First-principles data

- (11-20)-oriented Pb3S2Se surface (space group P-3m1, no. 164), 6.3-Å-thick slab: PET-OMat-S (machine-learned potential) surface formation energy 0.5 J/m²
- CaNi2As2 (space group I4/mmm): DFT (PBE) unit-cell parameter a 4.103 Å, length of lattice vector c 10.02 Å, ρ_calc 6.049 g/cm³, average nearest-neighbor distance 2.533 Å, min. internuclear distance 2.370 Å [experiment: a = 4.055, c = 9.921 Å (collapsed-tetragonal ThCr2Si2-type, single crystal, 300 K, single-crystal XRD)]
- (1 0 0)-oriented tetragonal germanium(IV) oxide surface, 11.1-Å-thick slab: DFT (PBE) theoretical VBM–CBM gap 1.6 eV [experiment: bulk GeO2 (rutile, P42/mnm): band gap 4.68 eV (10 K, optical absorption)]
- (11-20)-oriented potassium chromium disulfide surface (space group R-3m, no. 166), 7.2-Å-thick slab: PW91 total magnetic moment per atom 0.8 μB/atom
- NbIn3N4 (space group Pm-3m, no. 221), neutral N vacancy (V(N)) (next to 6 In), 32-atom cell, chemical potentials of the pure elements: DFT (PBE) (remark: doubtful: it includes the strain energy of another functional's geometry) E_f -0.6 eV
- (1 0 0)-oriented TiSiGe surface (space group C2/m, no. 12), 6.9-Å-thick slab: CHGNet 0.3.0 (machine-learned potential) surface formation energy 0.9 J/m²
- NaAuTe (space group P63/mmc), (11-20) surface, 9.4 Å film: PBE+D4 E_vac − E_CBM 3.2 eV
- indium monoantimonide, (100)-oriented film, approximately 14 Å thick: DFT (PBEsol) work function φ 4.3 eV
- (1 1 0)-oriented Co2NiGe surface (space group Fm-3m, no. 225), 5.9-Å-thick slab: DFT (PBEsol) spin polarization around the Fermi energy -49.80 %, largest atomic spin magnetic moment 1.049 μB
- (11-20)-oriented Ag2CuIn surface (space group P3m1, no. 156), 7.4-Å-thick slab: DFT (PBE) (remark: doubtful: it includes the strain energy of another functional's geometry) surface formation energy 0.5 J/m²
- K2PdC2 (space group P-3m1), (11-20) surface, 10.4 Å film: HSE06@PBE E_vac − E_CBM 1.4 eV
- clausthalite (lead monoselenide), (1 1 0) slab, 6.6-Å-thick slab: r²SCAN+rVV10 work function φ 4.4 eV
- (1 1 0)-oriented MoGeSi surface (space group I4mm, no. 107), 11.5-Å-thick slab: DFT (PBEsol) work function φ 4.3 eV
- MgLa2TiO6 (space group P21/c), (010) surface, 11.1 Å film: DFT (PBEsol) IP 5.8 eV
- HfZr2TiSi4 (space group Pm, no. 6), neutral Ti vacancy (V(Ti)), periodic cell with 32 atoms: DFT (r2SCAN) average DOS within approximately ±0.4 eV of the Fermi level 0.377 states/eV per atom
- cadmium monoxide (space group Fm-3m, no. 225): CHGNet 0.3.0 (machine-learned potential) incompressibility 104 GPa [experiment: bulk modulus 140 GPa]
- MgGeTi2O6 (space group R3, no. 146): DFT (PBE) static relative permittivity 115
- Ti2PBr (space group P-6m2, no. 187): vdW-DF2 theoretical VBM–CBM gap 0.0 eV
- (0 1 0)-oriented PdSeS surface (space group P212121, no. 19), 8.6-Å-thick slab: DFT (PBE) (remark: doubtful: it includes the strain energy of another functional's geometry) surface formation energy 0.5 J/m²
- MnFe6 (space group C2/m, no. 12): MACE-MPA-0 (machine-learned potential) lowest q = 0 optical phonon frequency ν_opt (minus sign if imaginary) 106.1 cm⁻¹
- rubidium cadmium tribromide (space group Pm-3m, no. 221): DFT (PBEsol) electron band mass 0.15 m_e
- PbSnSeTe (space group R3m), (11-20) surface, 8.8 Å film: DFT (PBEsol) IP 4.6 eV
- gallium monosulfide, substitutional Si on the Ga site (Si(Ga)) in a sheet, 1 out of 18: DFT (PBE) (remark: doubtful) work function φ 3.7 eV
- B1 tantalum(IV) carbide: DFT (PBE) volume per atom 11 Å³ per atom [experiment: volume 11.04 Å³/atom (diffraction)]